[PET-MAD-S 1.6 (machine-learned potential)] dicalcium stannate (Ca2SnO4) (space group #55), (010) surface, 14.5 Å thick film: surface energy = 1.46 J/m²
[PBE+D3] silver thioaluminate (AgAlS2) (space group #156) (remark: doubtful: it includes the strain energy of another functional's geometry): formation energy = -0.81 eV per atom
[DFT (PBEsol)] ordered K0.5Li0.5Ag3Se2 (space group #8): density = 6.221 g/cm³, mean distance to the nearest neighbour = 2.677 Å, lattice constant a = 16.27 Å, lattice constant b = 4.195 Å, lattice constant c = 8.926 Å, β of the conventional cell = 117.8 °
[DFT (PBE)] Hf6N8NbV (space group #10) (remark: doubtful: it includes the strain energy of another functional's geometry): formation energy = -1.65 eV per atom
[DFT (PBE)] ordered Ge0.5Si0.5O2(110) slab (space group #20), 10.2 Å thick film: surface energy = 0.99 J/m²
[DFT (PBE)] MgLa2TiO6 (space group P21/c), (010) surface, 5.6 Å film (remark: doubtful: it includes the strain energy of another functional's geometry): surface energy = 1.01 J/m²
[DFT (PBEsol)] titanium disilicide (TiSi2) (space group #15), In(Si) defect (12-fold site), 1 out of 20: substitution energy = 1.59 eV
[r2SCAN meta-GGA] In2N4ScY (space group #166), C(N) defect (next to 3 In and 3 Sc), 1 out of 16 (remark: doubtful: it includes the strain energy of another functional's geometry): substitution energy = 3.49 eV
[DFT (PBEsol)] B2CoFe (space group #31), V(B)[0] defect (site 1 of 2), 32-atom supercell, elemental reference states: formation energy = 1.53 eV
[r2SCAN+rVV10] Bi4Ni3 (space group #12): calculated band gap = 0.00 eV
[DFT (PBEsol)] Bi4ClO4P(010) slab (space group #12), 3.8 Å thick film: calculated band gap = 0.96 eV
[DFT (PBE)] barium silicide (BaSi2) (space group #191), V(Ba)[0] defect, 36-atom cell, Ba-rich growth conditions (remark: doubtful: it includes the strain energy of another functional's geometry): formation energy = 2.53 eV
[DFT (PBE)] Ru2TaTi(110) slab (space group #123), 4.3 Å thick film (remark: doubtful: it includes the strain energy of another functional's geometry): surface energy = 2.20 J/m²
[DFT (PBEsol)] ditantalum pentoxide (Ta2O5) (space group #59), (010) surface, 6.5 Å thick film: electron affinity = 3.68 eV [measured: Ta2O5 (phase not stated): electron affinity 3.3 eV]
[r2SCAN+D3(BJ)] ordered W0.75Mo0.25S1.75Te0.25 (space group #8): hole mass (harmonic mean over directions) = 0.778 m_e
[LDA+U] ordered VOCl0.5Br0.5 (space group #25): largest spin moment on one atom = 1.862 μB
[DFT (PBE)] wurtzite Si0.5Ge0.5, S(Ge) defect, 1 out of 18: substitution energy = 1.33 eV
[optB86b-vdW] ordered Ga0.5Al0.5N(11-20) slab (space group #160), 9.4 Å thick film: electron affinity = 3.79 eV
[DFT (PBE)] ordered In0.5Al0.5As0.75Sb0.25 (space group #160), Si(Sb) defect, 1 out of 4 (remark: doubtful: the moment doesn't fit the electron count, so bands are partly filled on this k-mesh): net spin moment of the cell = 0.556 μB, largest spin moment on one atom = 0.120 μB
[DFT (PBEsol)] AsPPd3 (space group #25): density of states within about 0.4 eV of the Fermi level = 0.651 states/eV per atom
[DFT (PBE)] chromium disilicide (CrSi2) (space group #139), (110) surface, 8.6 Å thick film (remark: doubtful): work function = 4.26 eV [measured: CrSi2 (C40, P6222): work function 3.9 eV]
[DFT (PBEsol)] calcium pernitride (CaN2) (space group #139), (100) surface, 9.0 Å thick film (remark: doubtful: it includes the strain energy of another functional's geometry): surface energy = 0.67 J/m²
[r2SCAN meta-GGA] Bi2FeLaO6 (space group #146), V(O)[0] defect (4-fold site), 30-site supercell: net spin moment of the cell = 13 μB, largest spin moment on one atom = 3.604 μB
[PW91] Cu3Au-type Ir3Zr: density of states within about 0.2 eV of the Fermi level = 0.716 states/eV per atom, mean Fermi velocity = 5.020 10⁵ m/s
[DFT (PBEsol)] N3TaTiW (space group #156), O(N) defect (next to 3 Ta and 3 W), 1 out of 12: density of states within about 0.4 eV of the Fermi level = 0.275 states/eV per atom
[r2SCAN meta-GGA] FeO (space group P42/mmc) (remark: not the ground state): density of states at the Fermi level = 0.505 states/eV per atom, mean Fermi velocity = 2.542 10⁵ m/s, spin polarisation near the Fermi level = -66.37 %, largest spin moment on one atom = 3.303 μB [measured: FeO (Fm-3m): ordered moment 4.03 μB (for Fe, for the composition Fe₀.₉₉O, at 8 K, by neutron diffraction, on a powder)]
[DFT (PBEsol)] Ba2Ge2InMg (space group #25), Mn(Mg) defect, 1 out of 4: density of states within about 0.4 eV of the Fermi level = 0.508 states/eV per atom, spin polarisation near the Fermi level = -12.13 %, net spin moment of the cell = 3.476 μB, largest spin moment on one atom = 3.381 μB
[revTPSS] TiIrO4 (space group Cmmm), N substituting for O (next to 2 Ir and 1 Ti), 12.5% N: density of states within about 0.4 eV of the Fermi level = 0.269 states/eV per atom
[PW91] YScN2 (space group P4/mmm), (110) surface, 4.7 Å film: electron affinity = 2.43 eV
[HSE06 hybrid DFT] carbon (C) (space group #227), (111) surface, film thickness: 12.3 Å, termination: H: ionization potential = 4.17 eV
[vdW-DF-cx] lanthanum yttriate (LaYO3) (space group #156), Zr(Y) defect, 1 out of 6: net spin moment of the cell = 1 μB, largest spin moment on one atom = 0.302 μB
[DFT (PBE)] Ni3Au2 (space group R-3m): calculated band gap = 0.00 eV